First-principles data

Calculations on Ag2PdO2 in Immm with optB88-vdW yield a cell parameter a of 3.033 angstrom, a b-axis length of 4.578 angstrom and a lattice constant c of 10.049 angstrom. Experimentally, Ag2PdO2 (Immm) has a = 3.008 Å (X-ray powder diffraction, on the paper's own axes).
With B3LYP, we obtain for K2NiF4-type Ba2S4Zr a cell parameter a of 5.039 angstrom and a lattice constant c of 15.977 angstrom. In the lab, it shows a = 4.854, c = 15.911 Å (single crystal, 100 K, single-crystal X-ray diffraction).